Relaxed structures from a DFT study of interstitial Pt in GeSe (Pnma)

They can include metastable forms and reference structures, such as a clean host or a free molecule. Learned potentials proposed many of the starting structures, and made any amorphous part.

A periodic cell (Ge24PtSe24, charge +4), relaxed in r2SCAN+rVV10 with forces of up to 0.20 eV/Å left:
49
Lattice="0 -3.7969 -9.0978 0 -11.3908 0 -10.9665 0 -4.5489" pbc="T T T"
Ge -9.739 -14.193 -13.047
Ge -9.736 -10.416 -13.04
Ge -9.741 -6.64 -13.031
Se -9.309 -12.303 -11.377
Se -9.365 -8.512 -11.366
Se -9.346 -4.718 -11.4
Ge -6.85 -12.278 -10.867
Ge -6.885 -8.397 -10.899
Ge -6.834 -4.655 -10.894
Se -7.229 -10.346 -9.255
Se -3.45 -8.625 -9.16
Se -7.1 -6.546 -9.183
Se -7.104 -2.781 -9.181
Se -3.673 -12.425 -9.148
Se -3.563 -4.836 -9.083
Ge -9.544 -6.602 -8.687
Ge -9.577 -2.789 -8.711
Ge -9.465 -10.376 -8.269
Ge -4.087 -10.445 -7.548
Ge -4.088 -6.783 -7.533
Ge -4.167 -2.929 -7.489
Se -9.274 -4.687 -7.016
Se -9.226 -12.353 -6.885
Se -9.168 -8.416 -6.88
Se -1.637 -10.665 -6.845
Se -1.699 -3 -6.679
Se -1.66 -6.677 -6.538
Ge -6.795 -4.668 -6.182
Ge -6.735 -12.259 -6.148
Ge -6.696 -8.473 -6.128
Ge -1.698 -12.542 -5.142
Ge -1.493 -4.752 -4.87
Ge -1.646 -8.147 -4.623
Se -7.269 -2.789 -4.553
Se -7.249 -10.374 -4.524
Pt -0.77 -10.369 -4.528
Se -7.251 -6.562 -4.539
Se -4.02 -12.487 -4.411
Se -4.045 -8.625 -4.385
Se -3.977 -4.819 -4.436
Ge -4.272 -10.584 -2.709
Ge -4.339 -6.682 -2.699
Ge -4.158 -3.014 -2.634
Se -1.696 -6.746 -2.438
Se -1.561 -2.817 -2.416
Se -1.7 -10.504 -2.242
Ge -0.748 -4.677 -0.892
Ge -1.031 -1.052 -0.65
Ge -1.155 -8.527 -0.649

A periodic cell (Ge24PtSe24, charge +2), relaxed in r2SCAN+rVV10 with forces of up to 0.16 eV/Å left:
49
Lattice="0 -3.7969 -9.0978 0 -11.3908 0 -10.9665 0 -4.5489" pbc="T T T"
Se -9.382 -8.504 -11.598
Se -9.346 -4.684 -11.555
Se -9.417 -12.296 -11.489
Ge -6.895 -8.458 -10.884
Ge -6.9 -4.654 -10.884
Ge -7.12 -12.282 -10.684
Ge -1.446 -4.655 -9.585
Ge -1.406 -12.455 -9.543
Ge -1.431 -8.495 -9.516
Se -7.221 -10.375 -9.173
Se -7.224 -6.573 -9.222
Se -7.251 -2.793 -9.151
Se -3.86 -12.398 -8.987
Se -3.888 -4.8 -9.016
Se -3.865 -8.605 -8.938
Ge -9.672 -6.598 -8.563
Ge -9.683 -10.487 -8.461
Ge -9.74 -2.741 -8.392
Ge -4.25 -2.924 -7.376
Ge -4.057 -10.512 -7.283
Ge -4.106 -6.829 -7.111
Se -1.559 -10.592 -6.85
Se -9.306 -8.507 -6.915
Se -1.535 -6.607 -6.878
Se -9.264 -4.705 -6.863
Se -9.087 -12.265 -6.756
Se -1.786 -2.878 -6.668
Ge -6.821 -8.413 -6.369
Ge -6.753 -4.659 -6.264
Ge -6.411 -12.335 -6.103
Ge -0.605 -8.588 -5.482
Ge -1.259 -4.78 -5.092
Ge -1.438 -12.356 -5.006
Se -3.501 -8.543 -4.917
Se -7.048 -10.253 -4.589
Se -7.187 -6.599 -4.622
Se -7.1 -2.827 -4.514
Se -3.929 -12.388 -4.367
Se -3.789 -4.825 -4.438
Ge -9.695 -6.651 -4.167
Ge -9.639 -2.719 -4.231
Ge -9.601 -10.39 -4.104
Pt -5.475 -8.629 -3.316
Ge -3.793 -6.896 -3.161
Ge -4.137 -2.935 -2.711
Ge -4.332 -10.687 -2.399
Se -1.812 -10.39 -2.264
Se -1.651 -6.691 -2.081
Se -1.673 -2.844 -2.118

A periodic cell (Ge24PtSe24), relaxed in r2SCAN+rVV10 with forces of up to 0.20 eV/Å left:
49
Lattice="0 -3.7969 -9.0978 0 -11.3908 0 -10.9665 0 -4.5489" pbc="T T T"
Se -9.292 -12.329 -11.468
Se -9.301 -8.51 -11.501
Se -9.3 -4.732 -11.492
Ge -6.797 -8.478 -10.876
Ge -6.812 -4.712 -10.872
Ge -6.965 -12.32 -10.671
Ge -1.39 -12.373 -9.645
Ge -1.422 -8.545 -9.594
Se -7.16 -10.393 -9.163
Se -7.136 -6.598 -9.172
Se -7.178 -2.838 -9.139
Se -3.79 -12.443 -8.984
Se -3.779 -4.774 -9.014
Se -3.857 -8.589 -8.895
Ge -9.634 -6.618 -8.656
Ge -9.68 -10.442 -8.633
Ge -9.733 -2.837 -8.574
Ge -4.068 -2.927 -7.312
Ge -4.048 -10.531 -7.188
Ge -4.076 -6.713 -7.171
Se -9.339 -8.522 -6.98
Se -9.344 -12.311 -6.935
Se -9.334 -4.737 -6.931
Se -1.532 -10.525 -6.799
Se -1.552 -6.611 -6.825
Se -1.602 -2.883 -6.706
Ge -6.876 -8.483 -6.35
Ge -6.828 -12.288 -6.337
Ge -6.822 -4.684 -6.338
Se -3.741 -8.585 -5.098
Ge -1.234 -8.557 -5.149
Ge -1.313 -4.798 -5.06
Ge -1.349 -12.359 -5.028
Se -7.217 -10.387 -4.672
Se -7.178 -6.608 -4.654
Se -7.16 -2.794 -4.65
Se -3.845 -12.347 -4.512
Se -3.806 -4.827 -4.545
Ge -9.696 -10.443 -4.056
Ge -9.655 -6.616 -4.062
Ge -9.645 -2.817 -4.099
Pt -5.272 -8.541 -3.265
Ge -4.171 -2.91 -2.93
Ge -4.277 -10.676 -2.527
Ge -4.273 -6.431 -2.547
Se -1.775 -10.391 -2.31
Se -1.789 -6.667 -2.183
Se -1.72 -2.877 -2.201
Ge -1.38 -0.895 -0.592

A periodic cell (Ge24PtSe24, charge +1, net moment 1 μB), relaxed in r2SCAN+rVV10 with forces of up to 0.13 eV/Å left:
49
Lattice="0 -3.7969 -9.0978 0 -11.3908 0 -10.9665 0 -4.5489" pbc="T T T"
Se -9.374 -8.528 -11.581
Se -9.346 -4.736 -11.559
Se -9.415 -12.338 -11.496
Ge -6.88 -8.498 -10.881
Ge -6.892 -4.69 -10.882
Ge -7.11 -12.345 -10.693
Ge -1.408 -12.373 -9.605
Ge -1.421 -8.496 -9.553
Ge -1.444 -4.636 -9.617
Se -7.231 -10.417 -9.19
Se -7.206 -6.615 -9.217
Se -7.29 -2.838 -9.146
Se -3.847 -12.357 -8.971
Se -3.858 -4.772 -8.998
Se -3.856 -8.584 -8.942
Ge -9.67 -6.63 -8.58
Ge -9.719 -10.47 -8.532
Ge -9.814 -2.83 -8.447
Ge -4.174 -2.902 -7.351
Ge -4.055 -10.474 -7.26
Ge -4.099 -6.813 -7.102
Se -9.304 -8.535 -6.938
Se -1.544 -6.583 -6.874
Se -9.275 -4.755 -6.873
Se -9.263 -12.304 -6.834
Se -1.553 -10.545 -6.833
Se -1.696 -2.841 -6.709
Ge -6.693 -12.329 -6.267
Ge -6.817 -8.478 -6.342
Ge -6.749 -4.694 -6.291
Ge -0.715 -8.559 -5.421
Ge -1.298 -4.746 -5.094
Ge -1.396 -12.34 -5.018
Se -3.496 -8.404 -4.848
Se -7.14 -10.356 -4.64
Se -7.182 -6.636 -4.622
Se -7.122 -2.82 -4.593
Se -3.884 -12.347 -4.455
Se -3.803 -4.737 -4.547
Ge -9.694 -6.676 -4.154
Ge -9.642 -2.794 -4.208
Ge -9.676 -10.442 -4.109
Pt -5.464 -8.67 -3.307
Ge -3.968 -6.732 -3.003
Ge -4.153 -2.892 -2.842
Ge -4.337 -10.703 -2.467
Se -1.825 -10.349 -2.278
Se -1.643 -6.635 -2.142
Se -1.705 -2.829 -2.146

A periodic cell (Ge24PtSe24, charge +3, net moment 1 μB), relaxed in r2SCAN+rVV10 with forces of up to 0.14 eV/Å left:
49
Lattice="0 -3.7969 -9.0978 0 -11.3908 0 -10.9665 0 -4.5489" pbc="T T T"
Ge -9.687 -14.189 -13.075
Ge -9.672 -10.414 -13.057
Ge -9.692 -6.635 -13.048
Se -9.307 -12.305 -11.395
Se -9.339 -8.509 -11.391
Se -9.359 -4.713 -11.411
Ge -6.84 -12.279 -10.868
Ge -6.859 -8.416 -10.877
Ge -6.853 -4.672 -10.885
Se -7.142 -10.354 -9.212
Se -7.117 -6.558 -9.166
Se -7.117 -2.784 -9.183
Se -3.688 -12.425 -9.122
Se -3.447 -8.619 -9.142
Se -3.59 -4.847 -9.064
Ge -9.562 -6.629 -8.666
Ge -9.59 -2.781 -8.686
Ge -9.451 -10.377 -8.361
Ge -4.069 -10.438 -7.513
Ge -4.076 -6.791 -7.5
Ge -4.173 -2.933 -7.472
Se -9.304 -4.699 -6.996
Se -9.248 -12.331 -6.879
Se -1.594 -10.655 -6.858
Se -9.219 -8.445 -6.864
Se -1.689 -2.996 -6.679
Se -1.623 -6.699 -6.534
Ge -6.773 -12.277 -6.205
Ge -6.749 -8.457 -6.194
Ge -6.816 -4.659 -6.215
Ge -1.73 -12.514 -5.165
Ge -1.457 -4.755 -4.873
Se -7.215 -10.378 -4.57
Ge -1.646 -8.141 -4.594
Se -7.2 -6.55 -4.561
Se -7.245 -2.794 -4.57
Pt -0.807 -10.379 -4.509
Se -4.049 -12.488 -4.422
Se -4.056 -8.604 -4.389
Se -3.947 -4.803 -4.433
Ge -4.302 -10.571 -2.729
Ge -4.345 -6.669 -2.714
Ge -4.156 -3.008 -2.641
Se -1.711 -6.744 -2.403
Se -1.561 -2.814 -2.396
Se -1.737 -10.504 -2.219
Ge -0.748 -4.672 -0.852
Ge -1.185 -8.536 -0.622
Ge -1.076 -1.05 -0.63

A periodic cell (Ge24PtSe24, charge +4), relaxed in r2SCAN+rVV10:
49
Lattice="0 -3.7969 -9.0978 0 -11.3908 0 -10.9665 0 -4.5489" pbc="T T T"
Se -9.385 -8.544 -11.633
Se -9.377 -4.764 -11.562
Se -9.51 -12.392 -11.43
Ge -6.923 -4.729 -10.956
Ge -6.909 -8.528 -10.912
Ge -7.215 -12.361 -10.647
Ge -1.44 -8.518 -9.539
Ge -1.486 -4.732 -9.473
Ge -1.486 -12.363 -9.375
Se -7.208 -6.634 -9.274
Se -7.231 -10.425 -9.188
Se -7.209 -2.871 -9.152
Se -3.95 -4.754 -9.093
Se -3.955 -12.378 -8.983
Se -3.893 -8.573 -9.033
Ge -9.633 -6.616 -8.57
Ge -9.695 -10.498 -8.498
Ge -9.663 -2.86 -8.362
Ge -4.179 -6.678 -7.356
Ge -4.364 -2.903 -7.398
Ge -4.18 -10.454 -7.333
Se -1.648 -10.518 -6.882
Se -9.348 -8.538 -6.929
Se -1.599 -6.549 -6.923
Se -9.13 -12.289 -6.774
Se -9.119 -4.795 -6.824
Se -1.912 -2.846 -6.637
Ge -6.887 -8.487 -6.43
Ge -6.56 -12.351 -6.171
Ge -6.569 -4.7 -6.17
Ge -0.584 -8.507 -5.568
Ge -1.38 -12.299 -5.067
Ge -1.264 -4.76 -5.104
Se -3.483 -8.483 -4.863
Se -7.144 -10.284 -4.608
Se -7.168 -6.752 -4.543
Se -7.068 -2.834 -4.515
Se -3.909 -12.305 -4.4
Se -3.786 -4.779 -4.393
Ge -9.614 -2.79 -4.271
Ge -9.681 -10.472 -4.092
Ge -9.742 -6.757 -4.103
Pt -5.648 -8.556 -3.359
Ge -3.868 -10.24 -3.145
Ge -3.928 -6.8 -3.035
Ge -4.119 -2.877 -2.636
Se -1.728 -10.396 -2.114
Se -1.653 -2.814 -2.099
Se -1.718 -6.716 -2.036

A periodic cell (Ge24PtSe24, charge +3, net moment 1 μB), relaxed in r2SCAN+rVV10:
49
Lattice="0 -3.7969 -9.0978 0 -11.3908 0 -10.9665 0 -4.5489" pbc="T T T"
Se -9.367 -8.512 -11.608
Se -9.369 -4.72 -11.547
Se -9.425 -12.347 -11.447
Ge -6.873 -8.49 -10.897
Ge -6.94 -4.7 -10.91
Ge -7.124 -12.325 -10.662
Ge -1.429 -4.609 -9.65
Ge -1.392 -12.381 -9.528
Ge -1.417 -8.479 -9.491
Se -3.936 -4.61 -9.284
Se -7.19 -10.395 -9.172
Se -7.201 -6.613 -9.238
Se -7.244 -2.832 -9.144
Se -3.849 -12.337 -8.969
Se -3.866 -8.58 -8.899
Ge -9.635 -6.595 -8.575
Ge -9.651 -10.502 -8.491
Ge -9.713 -2.797 -8.378
Ge -4.291 -2.888 -7.446
Ge -4.064 -10.5 -7.26
Ge -4.098 -6.859 -7.046
Se -9.306 -8.522 -6.935
Se -1.555 -6.558 -6.891
Se -9.113 -12.279 -6.762
Se -1.561 -10.573 -6.816
Se -9.225 -4.744 -6.838
Se -1.849 -2.87 -6.647
Ge -6.855 -8.454 -6.383
Ge -6.696 -4.699 -6.235
Ge -6.503 -12.359 -6.131
Ge -0.568 -8.556 -5.489
Ge -1.304 -4.762 -5.072
Ge -1.442 -12.347 -4.99
Se -3.557 -8.455 -4.964
Se -7.087 -10.287 -4.614
Se -7.146 -6.681 -4.576
Se -7.105 -2.853 -4.519
Se -3.831 -4.793 -4.397
Se -3.952 -12.362 -4.295
Ge -9.638 -2.75 -4.238
Ge -9.631 -10.421 -4.086
Ge -9.672 -6.706 -4.122
Pt -5.496 -8.689 -3.319
Ge -3.835 -6.872 -3.118
Ge -4.127 -2.937 -2.641
Ge -4.175 -10.668 -2.431
Se -1.728 -10.312 -2.319
Se -1.666 -6.651 -2.071
Se -1.647 -2.842 -2.118

A periodic cell (Ge24PtSe24, charge +2), relaxed in HSE06 with forces of up to 0.11 eV/Å left:
49
Lattice="0 -3.7969 -9.0978 0 -11.3908 0 -10.9665 0 -4.5489" pbc="T T T"
Se -9.397 -8.487 -11.599
Se -9.402 -12.293 -11.474
Se -9.34 -4.686 -11.528
Ge -6.905 -8.447 -10.882
Ge -6.898 -4.662 -10.871
Ge -7.105 -12.267 -10.695
Ge -1.392 -12.461 -9.554
Ge -1.449 -4.672 -9.595
Ge -1.428 -8.496 -9.522
Se -7.231 -10.361 -9.18
Se -7.227 -6.576 -9.21
Se -7.235 -2.775 -9.16
Se -3.831 -12.403 -8.981
Se -3.885 -4.8 -9.032
Se -3.851 -8.604 -8.928
Ge -9.653 -6.59 -8.552
Ge -9.672 -10.487 -8.449
Ge -9.714 -2.727 -8.397
Ge -4.216 -2.929 -7.378
Ge -4.042 -10.522 -7.285
Ge -4.092 -6.816 -7.131
Se -1.549 -10.593 -6.852
Se -9.301 -8.504 -6.907
Se -1.539 -6.611 -6.881
Se -9.274 -4.689 -6.858
Se -9.091 -12.259 -6.748
Se -1.767 -2.881 -6.677
Ge -6.829 -8.403 -6.35
Ge -6.777 -4.665 -6.252
Ge -6.453 -12.328 -6.084
Ge -0.639 -8.588 -5.486
Ge -1.281 -4.782 -5.099
Ge -1.442 -12.362 -5.01
Se -3.54 -8.565 -4.936
Se -7.053 -10.253 -4.579
Se -7.222 -6.59 -4.62
Se -3.798 -4.834 -4.451
Se -7.118 -2.829 -4.505
Se -3.932 -12.395 -4.368
Ge -9.651 -2.703 -4.214
Ge -9.593 -10.392 -4.074
Ge -9.713 -6.65 -4.148
Pt -5.475 -8.634 -3.353
Ge -3.772 -6.908 -3.198
Ge -4.142 -2.941 -2.714
Ge -4.301 -10.695 -2.418
Se -1.793 -10.406 -2.261
Se -1.664 -6.697 -2.083
Se -1.675 -2.853 -2.131

A periodic cell (Ge24PtSe24, charge +1, net moment 1 μB), relaxed in HSE06 with forces of up to 0.10 eV/Å left:
49
Lattice="0 -3.7969 -9.0978 0 -11.3908 0 -10.9665 0 -4.5489" pbc="T T T"
Se -9.384 -8.518 -11.567
Se -9.404 -12.325 -11.482
Se -9.34 -4.733 -11.534
Ge -6.889 -8.49 -10.878
Ge -6.888 -4.697 -10.87
Ge -7.099 -12.339 -10.698
Ge -1.399 -12.385 -9.603
Ge -1.415 -8.506 -9.56
Ge -1.447 -4.659 -9.631
Se -7.244 -10.409 -9.193
Se -7.221 -6.614 -9.208
Se -7.287 -2.83 -9.145
Se -3.822 -12.364 -8.957
Se -3.857 -4.773 -9.017
Se -3.837 -8.591 -8.928
Ge -9.665 -6.618 -8.575
Ge -9.704 -10.475 -8.52
Ge -9.784 -2.818 -8.456
Ge -4.041 -10.485 -7.252
Ge -4.15 -2.912 -7.345
Ge -4.095 -6.8 -7.124
Se -9.306 -8.53 -6.934
Se -1.553 -6.592 -6.878
Se -9.285 -4.737 -6.873
Se -9.262 -12.305 -6.823
Se -1.543 -10.544 -6.834
Se -1.679 -2.845 -6.719
Ge -6.71 -12.325 -6.252
Ge -6.833 -8.466 -6.334
Ge -6.779 -4.695 -6.279
Ge -0.776 -8.562 -5.407
Ge -1.306 -4.749 -5.11
Ge -1.4 -12.344 -5.025
Se -3.526 -8.415 -4.865
Se -7.161 -10.352 -4.641
Se -7.213 -6.627 -4.622
Se -3.804 -4.738 -4.58
Se -7.148 -2.819 -4.586
Se -3.88 -12.352 -4.458
Ge -9.66 -2.785 -4.181
Ge -9.669 -10.436 -4.084
Ge -9.707 -6.661 -4.132
Pt -5.462 -8.671 -3.336
Ge -3.932 -6.722 -3.041
Ge -4.149 -2.902 -2.851
Ge -4.296 -10.699 -2.486
Se -1.799 -10.366 -2.275
Se -1.702 -2.847 -2.163
Se -1.632 -6.646 -2.147

A periodic cell (Ge24PtSe24), relaxed in HSE06:
49
Lattice="0 -3.7969 -9.0978 0 -11.3908 0 -10.9665 0 -4.5489" pbc="T T T"
Se -9.294 -12.314 -11.465
Se -9.305 -8.51 -11.494
Se -9.292 -4.73 -11.491
Ge -6.812 -8.463 -10.867
Ge -6.817 -4.711 -10.859
Ge -6.972 -12.326 -10.687
Ge -1.385 -12.383 -9.651
Ge -1.424 -8.561 -9.603
Se -7.17 -10.402 -9.181
Se -7.15 -6.592 -9.16
Se -7.191 -2.825 -9.139
Se -3.778 -12.434 -8.976
Se -3.768 -4.785 -9.028
Se -3.847 -8.587 -8.9
Ge -9.632 -6.609 -8.654
Ge -9.679 -10.441 -8.62
Ge -9.724 -2.833 -8.561
Ge -4.068 -2.937 -7.329
Ge -4.048 -10.521 -7.203
Ge -4.082 -6.718 -7.172
Se -9.331 -8.514 -6.98
Se -9.329 -12.307 -6.927
Se -9.321 -4.734 -6.929
Se -1.541 -10.534 -6.812
Se -1.564 -6.629 -6.823
Se -1.613 -2.885 -6.707
Ge -6.827 -12.292 -6.321
Ge -6.882 -8.478 -6.338
Ge -6.823 -4.682 -6.324
Se -3.75 -8.607 -5.119
Ge -1.251 -8.576 -5.143
Ge -1.323 -4.798 -5.063
Ge -1.361 -12.358 -5.04
Se -7.215 -10.389 -4.665
Se -7.179 -6.602 -4.641
Se -7.165 -2.795 -4.635
Se -3.84 -12.335 -4.51
Se -3.804 -4.829 -4.548
Ge -9.654 -6.608 -4.058
Ge -9.647 -2.823 -4.09
Ge -9.679 -10.438 -4.047
Pt -5.272 -8.532 -3.282
Ge -4.157 -2.906 -2.943
Ge -4.266 -6.417 -2.552
Ge -4.259 -10.665 -2.532
Se -1.764 -10.401 -2.314
Se -1.799 -6.68 -2.182
Se -1.723 -2.881 -2.197
Ge -1.373 -0.9 -0.597

A periodic cell (Ge24PtSe24, charge +4), relaxed in HSE06 with forces of up to 0.11 eV/Å left:
49
Lattice="0 -3.7969 -9.0978 0 -11.3908 0 -10.9665 0 -4.5489" pbc="T T T"
Ge -9.696 -14.198 -13.041
Ge -9.685 -10.422 -13.026
Ge -9.705 -6.635 -13.024
Se -9.288 -12.314 -11.374
Se -9.348 -8.505 -11.367
Se -9.331 -4.722 -11.392
Ge -6.848 -12.297 -10.854
Ge -6.887 -8.395 -10.885
Ge -6.836 -4.667 -10.88
Se -7.279 -10.355 -9.262
Se -3.45 -8.629 -9.162
Se -7.122 -6.549 -9.171
Se -7.124 -2.79 -9.179
Se -3.664 -12.43 -9.15
Se -3.562 -4.841 -9.099
Ge -9.558 -6.599 -8.676
Ge -9.595 -2.787 -8.698
Ge -9.481 -10.384 -8.235
Ge -4.073 -10.449 -7.557
Ge -4.07 -6.783 -7.538
Ge -4.157 -2.941 -7.5
Se -9.294 -4.686 -6.996
Se -9.235 -12.354 -6.861
Se -9.168 -8.423 -6.864
Se -1.62 -10.669 -6.837
Se -1.686 -3.002 -6.691
Se -1.635 -6.676 -6.533
Ge -6.742 -12.261 -6.151
Ge -6.812 -4.666 -6.188
Ge -6.691 -8.472 -6.123
Ge -1.715 -12.539 -5.18
Ge -1.47 -4.748 -4.869
Ge -1.643 -8.127 -4.617
Se -7.221 -10.375 -4.52
Pt -0.796 -10.381 -4.536
Se -7.225 -6.559 -4.532
Se -7.257 -2.79 -4.548
Se -4.023 -12.491 -4.424
Se -4.038 -8.606 -4.399
Se -3.952 -4.814 -4.436
Ge -4.29 -10.566 -2.743
Ge -4.353 -6.669 -2.71
Ge -4.164 -3.013 -2.649
Se -1.725 -6.74 -2.447
Se -1.574 -2.812 -2.413
Se -1.725 -10.496 -2.255
Ge -0.776 -4.67 -0.897
Ge -1.175 -8.519 -0.664
Ge -1.058 -1.048 -0.658

A periodic cell (Ge24PtSe24, charge +3, net moment 1 μB), relaxed in HSE06:
49
Lattice="0 -3.7969 -9.0978 0 -11.3908 0 -10.9665 0 -4.5489" pbc="T T T"
Ge -9.653 -14.191 -13.074
Ge -9.637 -10.415 -13.051
Ge -9.677 -6.635 -13.04
Se -9.292 -12.308 -11.397
Se -9.328 -8.505 -11.385
Se -9.353 -4.715 -11.407
Ge -6.842 -12.295 -10.857
Ge -6.866 -8.416 -10.863
Ge -6.864 -4.681 -10.872
Se -7.188 -10.364 -9.206
Se -7.133 -6.561 -9.154
Se -7.122 -2.792 -9.177
Se -3.682 -12.425 -9.128
Se -3.441 -8.619 -9.15
Se -3.582 -4.858 -9.071
Ge -9.57 -6.629 -8.651
Ge -9.59 -2.778 -8.674
Ge -9.472 -10.384 -8.338
Ge -4.058 -10.439 -7.521
Ge -4.057 -6.793 -7.494
Ge -4.16 -2.941 -7.482
Se -9.314 -4.699 -6.987
Se -9.245 -12.33 -6.869
Se -1.583 -10.668 -6.86
Se -9.215 -8.453 -6.858
Se -1.685 -2.994 -6.675
Se -1.614 -6.687 -6.516
Ge -6.77 -12.277 -6.2
Ge -6.74 -8.463 -6.192
Ge -6.829 -4.662 -6.219
Ge -1.739 -12.512 -5.191
Ge -1.443 -4.751 -4.864
Se -7.186 -10.38 -4.552
Ge -1.643 -8.14 -4.598
Se -7.181 -6.555 -4.553
Se -7.243 -2.797 -4.563
Pt -0.836 -10.384 -4.516
Se -4.041 -12.483 -4.431
Se -4.046 -8.589 -4.399
Se -3.934 -4.799 -4.438
Ge -4.312 -10.553 -2.746
Ge -4.369 -6.656 -2.727
Ge -4.153 -3.001 -2.651
Se -1.741 -6.754 -2.425
Se -1.563 -2.802 -2.402
Se -1.748 -10.493 -2.236
Ge -0.786 -4.672 -0.872
Ge -1.201 -8.533 -0.634
Ge -1.095 -1.031 -0.645

A periodic cell (Ge24PtSe24, charge +4), relaxed in HSE06:
49
Lattice="0 -3.7969 -9.0978 0 -11.3908 0 -10.9665 0 -4.5489" pbc="T T T"
Se -9.382 -8.534 -11.635
Se -9.37 -4.764 -11.536
Se -9.494 -12.382 -11.405
Ge -6.903 -8.514 -10.907
Ge -6.918 -4.732 -10.945
Ge -7.196 -12.351 -10.653
Ge -1.438 -8.521 -9.548
Ge -1.488 -4.754 -9.49
Ge -1.481 -12.37 -9.383
Se -7.207 -6.633 -9.26
Se -7.236 -10.412 -9.195
Se -7.206 -2.857 -9.152
Se -3.94 -4.769 -9.084
Se -3.933 -12.385 -8.967
Se -3.878 -8.571 -9.041
Ge -9.613 -6.601 -8.559
Ge -9.683 -10.497 -8.48
Ge -9.652 -2.839 -8.345
Ge -4.166 -6.686 -7.365
Ge -4.342 -2.913 -7.395
Ge -4.165 -10.453 -7.343
Se -1.637 -10.518 -6.895
Se -9.349 -8.528 -6.922
Se -1.597 -6.557 -6.931
Se -9.121 -4.782 -6.808
Se -9.129 -12.277 -6.748
Se -1.902 -2.858 -6.647
Ge -6.893 -8.479 -6.424
Ge -6.581 -12.343 -6.158
Ge -6.59 -4.708 -6.145
Ge -0.593 -8.512 -5.58
Ge -1.392 -12.304 -5.08
Ge -1.284 -4.768 -5.111
Se -3.523 -8.493 -4.911
Se -7.145 -10.274 -4.604
Se -7.174 -6.766 -4.526
Se -7.088 -2.828 -4.513
Se -3.915 -12.304 -4.405
Se -3.801 -4.795 -4.395
Ge -9.629 -2.77 -4.251
Ge -9.667 -10.459 -4.057
Ge -9.741 -6.761 -4.083
Pt -5.648 -8.552 -3.4
Ge -3.867 -10.229 -3.184
Ge -3.9 -6.827 -3.086
Ge -4.134 -2.882 -2.623
Se -1.755 -10.401 -2.119
Se -1.663 -2.83 -2.117
Se -1.736 -6.73 -2.046

A periodic cell (Ge24PtSe24, charge +3, net moment 1 μB), relaxed in HSE06 with forces of up to 0.12 eV/Å left:
49
Lattice="0 -3.7969 -9.0978 0 -11.3908 0 -10.9665 0 -4.5489" pbc="T T T"
Se -9.386 -8.514 -11.6
Se -9.368 -4.708 -11.53
Se -9.411 -12.346 -11.442
Ge -6.89 -8.476 -10.889
Ge -6.939 -4.691 -10.897
Ge -7.119 -12.324 -10.667
Ge -1.433 -4.629 -9.654
Ge -1.376 -12.388 -9.527
Ge -1.427 -8.477 -9.493
Se -3.945 -4.588 -9.344
Se -7.196 -10.396 -9.185
Se -7.212 -6.601 -9.233
Se -7.244 -2.815 -9.138
Se -3.827 -12.337 -8.99
Se -3.859 -8.577 -8.886
Ge -9.629 -6.586 -8.571
Ge -9.636 -10.493 -8.491
Ge -9.704 -2.787 -8.364
Ge -4.276 -2.884 -7.468
Ge -4.042 -10.506 -7.262
Ge -4.099 -6.864 -7.037
Se -9.294 -8.514 -6.935
Se -1.558 -6.572 -6.887
Se -1.545 -10.582 -6.829
Se -9.229 -4.74 -6.824
Se -9.12 -12.267 -6.747
Se -1.844 -2.865 -6.667
Ge -6.846 -8.454 -6.369
Ge -6.713 -4.706 -6.216
Ge -6.547 -12.345 -6.121
Ge -0.602 -8.564 -5.503
Ge -1.31 -4.754 -5.085
Ge -1.442 -12.352 -4.99
Se -3.592 -8.477 -4.985
Se -7.082 -10.282 -4.59
Se -7.151 -6.688 -4.562
Se -7.122 -2.843 -4.513
Se -3.826 -4.819 -4.4
Se -3.946 -12.374 -4.286
Ge -9.648 -2.745 -4.215
Ge -9.621 -10.412 -4.075
Ge -9.671 -6.705 -4.113
Pt -5.492 -8.684 -3.332
Ge -3.825 -6.891 -3.146
Ge -4.125 -2.945 -2.64
Ge -4.142 -10.671 -2.442
Se -1.705 -10.322 -2.31
Se -1.683 -6.662 -2.082
Se -1.649 -2.849 -2.127

A periodic cell (Ge24PtSe24, charge +2), relaxed in DD-RSH-CAM with forces of up to 0.13 eV/Å left:
49
Lattice="0 -3.7969 -9.0978 0 -11.3908 0 -10.9665 0 -4.5489" pbc="T T T"
Se -9.39 -8.485 -11.6
Se -9.408 -12.296 -11.475
Se -9.34 -4.688 -11.529
Ge -6.89 -8.446 -10.883
Ge -6.892 -4.659 -10.871
Ge -7.107 -12.266 -10.693
Ge -1.38 -12.456 -9.55
Ge -1.437 -4.675 -9.592
Ge -1.415 -8.493 -9.517
Se -7.237 -10.358 -9.174
Se -7.229 -6.574 -9.208
Se -7.243 -2.776 -9.154
Se -3.831 -12.4 -8.987
Se -3.886 -4.804 -9.04
Se -3.848 -8.605 -8.931
Ge -9.666 -6.592 -8.553
Ge -9.688 -10.485 -8.45
Ge -9.735 -2.732 -8.398
Ge -4.228 -2.928 -7.383
Ge -4.051 -10.521 -7.283
Ge -4.101 -6.823 -7.123
Se -1.549 -10.593 -6.856
Se -9.306 -8.504 -6.902
Se -1.537 -6.606 -6.885
Se -9.28 -4.69 -6.856
Se -9.098 -12.262 -6.748
Se -1.769 -2.879 -6.681
Ge -6.824 -8.405 -6.349
Ge -6.769 -4.664 -6.253
Ge -6.442 -12.326 -6.084
Ge -0.627 -8.584 -5.483
Ge -1.262 -4.779 -5.101
Ge -1.43 -12.36 -5.011
Se -3.527 -8.561 -4.933
Se -7.064 -10.262 -4.581
Se -7.227 -6.587 -4.622
Se -3.788 -4.829 -4.457
Se -7.119 -2.828 -4.502
Se -3.931 -12.396 -4.369
Ge -9.725 -6.647 -4.151
Ge -9.661 -2.703 -4.22
Ge -9.608 -10.397 -4.081
Pt -5.469 -8.643 -3.348
Ge -3.777 -6.899 -3.184
Ge -4.148 -2.948 -2.715
Ge -4.298 -10.705 -2.416
Se -1.785 -10.408 -2.262
Se -1.65 -6.69 -2.082
Se -1.671 -2.854 -2.134
